* monoclinic UB2O6 (space group C2/c): r²SCAN+rVV10 mean atomic volume 12.4 Å³ per atom [experiment: volume = 12.85 Å³/atom (diffraction)]
* orthorhombic CsCoO2 (cesium cobalt oxide) (space group P212121): r²SCAN+U mean atomic volume 18.0 Å³ per atom
* orthorhombic Li2Hg2O2BrCl (space group Pmma): PBE mean atomic volume 19.6 Å³ per atom
* hexagonal Mn2BiSb (manganese bismuth antimonide) (space group P63/mmc): r²SCAN mean atomic volume 23.5 Å³ per atom
* monoclinic Ca2FeCrO6 (calcium iron chromium oxide) (space group P21/c): r²SCAN mean atomic volume 10.5 Å³ per atom
* rhombohedral MgV4O5 (magnesium vanadium oxide) (space group R3m): r²SCAN+U mean atomic volume 9.9 Å³ per atom
* hexagonal Hf2Os3P (hafnium osmium phosphide) (space group P63/mmc): r²SCAN mean atomic volume 15.8 Å³ per atom
* orthorhombic KOH·2H2O (space group Pmm2): r²SCAN mean atomic volume 9.0 Å³ per atom